Calculated properties

Calculations on greigite (Fe₃S₄) with r²SCAN+rVV10 yield a V/N of 17.1 A^3/atom. Measurements on Fe3S4 (Fd-3m) find a volume of 17.20 Å³/atom (diffraction).
Calculations on trigonal EuBe₂As₂ in P3̄m1 with DFT-r2SCAN yield a V/N of 18.4 A^3/atom.
Calculations on trigonal KSb(AsO₄)₂ in P3̄ with DFT-r2SCAN yield a V/N of 15.4 A^3/atom.
Calculations on Pa3Ni2S2 in R-3m with DFT-r2SCAN yield a V/N of 19.5 A^3/atom.
With DFT-r2SCAN, we obtain for GdPd3B in Pm-3m a V/N of 16.0 A^3/atom. Measurements on it find a volume of 14.25 Å³/atom (diffraction).
With r²SCAN+U, we obtain for hexagonal AgWF₈ in P6₃mc a V/N of 14.1 A^3/atom.
With DFT-PBEsol, we obtain for rhombohedral Mn₂Pt₃(CN)₆ in R3̄ a V/N of 13.1 A^3/atom.
With r²SCAN+D4, we obtain for trigonal Li₄BiS₂Br₃ in P3m1 a V/N of 23.9 A^3/atom.
Calculations on hexagonal TbB₃O₆ in P6₃ with DFT-PBE yield a V/N of 8.8 A^3/atom. In experiments on TbB3O6 (C2/c), the volume is 9.72 Å³/atom (293 K, diffraction).
With DFT-r2SCAN, we obtain for RbAgGe2S5 in P2221 a V/N of 24.4 A^3/atom.
Calculations on orthorhombic BaMnFeAs₂ in Cccm with DFT-r2SCAN yield a V/N of 22.6 A^3/atom.
Calculations on rhombohedral InAlS₃ in R3c with DFT-r2SCAN yield a V/N of 19.5 A^3/atom.
Calculations on monoclinic Cs₂Cr₂Cl₃F₃ in Cc with r²SCAN+U+rVV10 yield a V/N of 24.4 A^3/atom.
With DFT-PBE, we obtain for Mg3CrS4 in Pm-3m a V/N of 17.4 A^3/atom.
With DFT-r2SCAN, we obtain for hexagonal Co₄NiRu in P6̄ a V/N of 11.3 A^3/atom.
With DFT-r2SCAN, we obtain for orthorhombic Na₂NbPdAs₂ in Pccm a V/N of 20.7 A^3/atom.